| crystal | symmetry | system | method | remark | result | measured |
|---|---|---|---|---|---|---|
| ZnMgO₂ | R-3m, no. 166 | +2% biaxial strain in the (0001) plane | GGA-PBE | - | static dielectric constant 21.4 | - |
| o-hafnium(IV) oxide | Pca2₁, no. 29 | - | GGA-PBEsol | - | formation energy -3.65 eV/atom | HfO2 (monoclinic, P21/c): formation enthalpy = -1140 kJ/mol (298 K) |
| PbSi₅N₈ | F-43m, no. 216 | - | HSE | - | theoretical smallest direct gap 3.788 eV | - |
| SrKCO₃F | P-6m2, no. 187 | on the lattice of KCaCO3F | HSE06@PBE | - | theoretical smallest direct gap 6.331 eV | unstrained SrKCO3F (P-6m2): optical gap = 6.36 eV (single crystal, UV transmission cut-off wavelength) |
| RhAl | Pm-3m | on the lattice of NiAl | GGA-PBE | - | bulk modulus 314 GPa | - |
| Li₂HSeCl | Imma, no. 74 | - | MACE-MPA-0 (machine-learned potential) | - | volume 21.3 Å³/atom | - |
| Al₄SbAs₃ | P3m1, no. 156 | - | r²SCAN | - | formation energy -0.50 eV/atom | - |
| Pb2SSe | R-3m | - | HSE | - | theoretical band gap 0.70 eV | PbS0.5Se0.5 (alloy, Fm-3m): band gap = 0.33 eV (300 K) |
| nickelous oxide | R-3m, no. 166 | +3% biaxial strain in the (11-20) plane | PET-OMat-S (machine-learned potential) | - | volume 9.8 Å³/atom | unstrained NiO (Fm-3m): volume = 9.08 Å³/atom (diffraction) |
| c-boron nitride | - | - | PBE+D4 | - | theoretical band gap 4.47 eV | band gap = 6.0 eV (cubic) |
| W4S5Se3 | Cm | - | PBE+D3(BJ) | - | shortest distance from W to its first shell of neighbours 2.398 Å; longest distance from W to its first shell of neighbours 2.530 Å | - |
| Ti2Se3S3 | - | sheet, on the lattice of Hf2Se3S3 | r²SCANh | doubtful: the step to a band edge, which was taken from another method's bands, may not hold here | electron affinity 4.75 eV | - |
| Ga₂BaLi₂ | I4/mmm, no. 139 | - | PET-OMAD-S (machine-learned potential) | - | shear modulus (Hill average) 14.41 GPa; Young's modulus (Hill average) 36.63 GPa; elastic constant C11 61.33 GPa; elastic constant C12 4.05 GPa; elastic constant C13 14.93 GPa; elastic constant C33 48.96 GPa | - |
| InB₇N₈ | Cmm2, no. 35 | at 2 GPa | DFT-LDA | doubtful | hole mass (harmonic mean over directions) 0.701 m_e | - |
| Cd₃SeTe₂ | P3m1, no. 156 | -0.5% uniaxial strain along [1-100] | PET-MAD-S 1.6 (machine-learned potential) | - | energy relative to the unstrained cell 0.115 meV/atom; uniaxial stress, positive in tension -0.211 GPa | - |
| Al₂NiRu | P4/mmm, no. 123 | +1.6% uniaxial strain along [001] | GGA-PBE | - | density of states within about 0.2 eV of the Fermi level 0.363 states/eV per atom; mean Fermi velocity 5.198 10⁵ m/s; energy relative to the unstrained cell 2.490 meV/atom; uniaxial stress, positive in tension 3.778 GPa | - |
| GeSi₅C₆ | P3m1, no. 156 | - | GGA-PBE | - | electron effective mass 0.44 m_e | - |
| MoTiW₂Se₈ | Pmm2, no. 25 | at 1.5 GPa | r²SCAN+D3(BJ) | - | lattice constant a 3.312 Å; lattice constant b 12.63 Å; lattice constant c 5.784 Å; density 7.846 g/cm³; mean distance to the nearest neighbour 2.522 Å; shortest distance from W to its first shell of neighbours 2.517 Å | - |
| MnCoPt3Ni3 | P-4m2 | - | SevenNet-l3i5 (machine-learned potential) | - | elastic constant C44 118.3 GPa; Poisson's ratio (Hill average) 0.323; longitudinal speed of sound in a polycrystal 4.828 km/s; transverse speed of sound in a polycrystal 2.467 km/s; elastic Debye temperature 349.7 K | - |
| Ni₂Rh | P-3m1, no. 164 | - | MACE-MPA-0 (machine-learned potential) | - | volume 12.3 Å³/atom | - |
| RuCo4Si10 | I4/mmm | +2% biaxial strain in the (001) plane, other dimensions held | GGA-PBE | - | density of states within about 0.4 eV of the Fermi level 0.438 states/eV per atom; energy relative to the unstrained cell 11.35 meV/atom; mean in-plane stress, positive in tension 6.457 GPa | - |
| TiCd₂SiO₆ | Fm-3m, no. 225 | - | r²SCAN+D3(BJ) | - | lowest optical phonon at the zone centre (negative if imaginary) -278.6 cm⁻¹ | - |
| PdSe2 | Pa-3 | - | LDA (VWN) | - | density of states within about 0.4 eV of the Fermi level 0.563 states/eV per atom | - |
| WTaTe₄ | P-6m2, no. 187 | +2.25% shear strain between [1-100] and [0001] | DFT-LDA | - | density of states within about 0.2 eV of the Fermi level 0.532 states/eV per atom | - |